First-principles data

We ran r2SCAN+rVV10 on Ge1 Hf1 In2 Te6 (#11) and found that its density is 6.62 g/cm³, its energy above competing phases is 38 meV/atom, its cohesive energy is 3.59 eV/atom and its states at Fermi level is 0.16 per eV per atom.
We ran r²SCAN on the lutetium molybdenum oxide Lu₂MoO₅ (#87) and found that its net magnetic moment is 0.00 μB per atom.
We ran r2SCAN+rVV10 on CsAlTe2 (C2/c) and found that its density is 4.31 g/cm³, its energy above competing phases is -94 meV/atom and its cohesive energy is 3.38 eV/atom.
When As2 B1 Mn1 O8 (#5) is calculated with HSE, the volume is 13.1 Å³ per atom.
When Cu1 Li1 Si1 Te4 Tl2 (#1) is calculated with HSE06 with spin-orbit coupling, the calculated band gap is 0.88 eV.
We ran r2SCAN+U on spinel Cu₂GeO₄ and found that its bulk modulus is 122 GPa.
When the iron palladium sulfide Fe₂PdS₄ (#15) is calculated with r2SCAN+rVV10, the calculated least direct gap is 0.64 eV.
We ran r2SCAN+rVV10 on As4 Ge1 Sn2 (#12) (spin-restricted) and found that its density is 5.45 g/cm³ and its cohesive energy is 3.37 eV/atom.
When the gadolinium zinc oxide GdZn₃O₄ (#11) is calculated with the learned potential PET-OMATPES, at its own relaxed structure and not DFT's, the volume in a learned potential, at its own relaxed structure is 13.26 Å³ per atom, the formation energy in a learned potential, at its own relaxed structures is -2.107 eV per atom and the energy above rivals in a learned potential, at its own relaxed structures is 76 meV per atom.
When the indium rhenium oxide In₆ReO₁₂ (#148) is calculated with HSE, the formation energy is -1.57 eV per atom.
We ran r2SCAN+U+rVV10 on layered LiCrO2 (R-3m) and found that its largest atomic moment is 2.40 μB, its magnetisation is 0.00 T and its lead of parallel spins over the best other order is -49 meV per magnetic atom. Experimentally, it has an ordered moment of 2.68 μB (for Cr, give or take 0.13).
We ran PBEsol+DMFT at 600 K with a fixed double counting on Ba2Ni17 (R-3m) (double counting: fixed, bands: pbesol, kelvin: 600) and found that its magnetic ions' share of the states at the poorer edge of the gap by DMFT, taken as 0 if there is no gap or a wide band sets it is 0.00 %.
We ran r²SCAN on the (011̄1) surface plane of calcium aluminum carbide CaAl₂C₂ (#164) and found that its ionization potential is 3.29 eV.
When Al1 Ba1 O4 (#2) is calculated with r²SCAN, the volume is 15.6 Å³ per atom.
When MnZrF8 (C2) is calculated with r2SCAN+U, the formation energy is -3.18 eV per atom.
When Ti5MoC6 (C2/m) is calculated with r²SCAN, the formation energy is -0.85 eV per atom.
We ran PBEsol+DMFT at 600 K with a fixed double counting, paramagnetic on YNb₃Fe₈ intermetallic (#156) (double counting: fixed, bands: pbesol, kelvin: 600) and found that its paramagnet's gap by DMFT is 0.0 eV, its mass enhancement by DMFT is 2.18, its electronic heat capacity coefficient γ by DMFT, per formula unit is 120.1 mJ/(mol K²), its paramagnet's largest lasting local moment along one axis by DMFT is 1.06 μB and its largest instantaneous local moment along one axis by DMFT is 2.10 μB.
When Mg4Si2O7(OH)2 (Imm2) is calculated with r2SCAN+rVV10, the volume is 13.6 Å³ per atom.
We ran r²SCAN on Bi2Cr4V3Te6 (P-3m1) and found that its magnetisation μ0M in r2SCAN is 0.16 T.
When the zirconium molybdenum oxide ZrMo₂O₇ (#14) is calculated with r2SCAN+rVV10, the formation energy is -2.58 eV per atom.
We ran r2SCAN+U on the copper magnesium oxide Cu₃MgO₄ (#218) and found that its net magnetic moment is 0.00 μB per atom.
When Cu1 Mn1 Po2 (#129) is calculated with r²SCAN, the volume is 28.6 Å³ per atom.
We ran HSE on N2 O1 Ti2 (#1) and found that its calculated least direct gap is 2.14 eV, its density is 4.48 g/cm³ and its energy above competing phases is 70 meV/atom.
We ran r²SCAN on the gadolinium ruthenium oxide GdRuO₄ (#2) and found that its calculated band gap is 0.76 eV.
When the (111) surface plane of scandium iridium telluride ScIrTe (#216) is calculated with r²SCAN, the surface energy is 1.31 J/m².
When VFe intermetallic (#140) is calculated with GGA-PBEsol, the volume is 11.8 Å³ per atom. As measured, VFe (Pm-3m) has a volume of 12.32 Å³/atom (diffraction).
When Mg1 S4 Sb2 (#12) is calculated with r2SCAN+rVV10, the formation energy is -0.70 eV per atom.
We ran HSE on the lutetium bismuth oxide LuBi₃O₆ (#148) and found that its volume is 17.2 Å³ per atom.
When SnMo2O7 (Pnna) is calculated with r2SCAN+rVV10, the volume is 11.6 Å³ per atom.
When Sr3Al2O6 (I4/mmm) is calculated with r²SCAN, the net magnetic moment is 0.00 μB per atom.
When As2 Ba1 O6 (#227) is calculated with r²SCAN, the electronic permittivity by r2SCAN is 3.94.
We ran GGA-PBEsol on the calcium aluminum fluoride CaAl₂F₈ (#11) and found that its formation energy is -3.63 eV per atom.